Calculated properties

* trirutile MgTa₂O₆: B3LYP lattice constant a 4.758 Å, cell parameter along the c axis 9.246 Å; vs experimental value: a = 4.719, c = 9.2 Å (tri-rutile, powder, diffraction)
* NaCl-type RbH: revPBE lattice constant a 6.194 Å; vs experimental value: a = 6.037 Å (rock salt, X-ray diffraction)
* Sr₂CaWO₆ (space group P2₁/c): HSE06 lattice constant a 5.751 Å, lattice parameter b 5.879 Å, cell parameter along the c axis 10.018 Å, lattice angle β 125.20 degrees; vs experimental value: a = 5.77, b = 5.854 Å (powder X-ray diffraction, on the paper's own axes)
* ferroelectric LiNbO3 (space group R3c): r2SCAN+rVV10 lattice constant a 5.116 Å, cell parameter along the c axis 13.840 Å; vs experimental value: a = 5.148, c = 13.848 Å (powder XRD)
* scheelite LiLuF₄: HSEsol lattice constant a 5.090 Å, cell parameter along the c axis 10.448 Å; vs experimental value: a = 5.126, c = 10.53 Å (scheelite, single crystal)
* AgCd₂GaS₄ (space group Pmn2₁): r2SCAN+D4 lattice constant a 8.140 Å, lattice parameter b 6.896 Å, cell parameter along the c axis 6.605 Å; vs experimental value: a = 8.139, b = 6.939, c = 6.601 Å (on the paper's own axes)
* cubic perovskite KMnF₃ (space group Pm3̄m): r2SCAN+U lattice constant a 4.197 Å; vs experimental value: a = 4.19 Å
* LaCu₂ (space group P6/mmm): revPBE lattice constant a 4.380 Å, cell parameter along the c axis 3.891 Å; vs experimental value: a = 4.346, c = 3.807 Å (AlB2 type, X-ray powder diffraction)
* body-centered cubic Ta: PBE0 lattice constant a 3.310 Å; vs experimental value: a = 3.3 Å (bcc, bulk)
* U₃Si (space group I4/mcm): AM05 lattice constant a 5.883 Å, cell parameter along the c axis 8.406 Å; vs experimental value: a = 6.029, c = 8.696 Å (tI16)
* C15 NdPt₂: PBE0 lattice constant a 7.741 Å; vs experimental value: a = 7.694 Å (C15 Cu2Mg type)
* chalcopyrite ZnSiP₂: PBE lattice constant a 5.419 Å, cell parameter along the c axis 10.538 Å; vs experimental value: a = 5.4, c = 10.44 Å
* K3NaSn3Se8 (space group P4/nbm): PBE lattice constant a 8.371 Å, cell parameter along the c axis 13.923 Å
* KH₃Se₂O₆ (space group Pbcn): optB88-vdW lattice constant a 15.995 Å, lattice parameter b 6.177 Å, cell parameter along the c axis 6.313 Å
* Cd2SiO4 (space group Fddd): r2SCAN+D3 lattice constant a 5.988 Å, lattice parameter b 9.755 Å, cell parameter along the c axis 11.857 Å; vs experimental value: a = 6.011 Å (single crystal, single-crystal X-ray diffraction, on the paper's own axes)
* Pr3Ga3Ge2O10S3 (space group P-62c): PBEsol lattice constant a 10.054 Å, cell parameter along the c axis 7.363 Å
* AlAs: PBE lattice constant a 5.728 Å; vs experimental value: a = 5.661 Å (zincblende, 298 K)
* zircon-type LuVO4 (space group I41/amd): r2SCANh lattice constant a 7.008 Å, cell parameter along the c axis 6.205 Å; vs experimental value: a = 7.024, c = 6.232 Å (zircon type)
* orthorhombic SrH₂: revPBE+D3 lattice constant a 6.247 Å, lattice parameter b 3.813 Å, cell parameter along the c axis 7.215 Å; vs experimental value: a = 6.382, b = 3.874, c = 7.322 Å (powder X-ray diffraction, on the paper's own axes)
* tetragonal Fe2B (space group I4/mcm): revPBE+D3 lattice constant a 4.997 Å, cell parameter along the c axis 4.172 Å; vs experimental value: a = 5.109, c = 4.248 Å (CuAl2 type)
* NdTe₂ (space group P4/nmm): PBEsol lattice constant a 4.431 Å, cell parameter along the c axis 9.053 Å; vs experimental value: a = 4.377, c = 9.06 Å (Cu2Sb type)
* PtSe₂ (space group P3̄m1): HSE06+D3 lattice constant a 3.717 Å, cell parameter along the c axis 4.782 Å; vs experimental value: a = 3.724, c = 5.062 Å (trigonal, C6)
* Ga₄SnS₇ (space group Pc): LDA lattice constant a 7.150 Å, lattice parameter b 6.252 Å, cell parameter along the c axis 12.243 Å, lattice angle β 107.01 degrees; vs experimental value: a = 7.269, b = 6.361, c = 12.408 Å (293 K, X-ray diffraction, on the paper's own axes)
* wurtz-stannite Li₂CdGeS₄: r2SCAN lattice constant a 7.775 Å, lattice parameter b 6.856 Å, cell parameter along the c axis 6.403 Å; vs experimental value: a = 7.737, b = 6.85, c = 6.369 Å (296 K, diffraction, on the paper's own axes)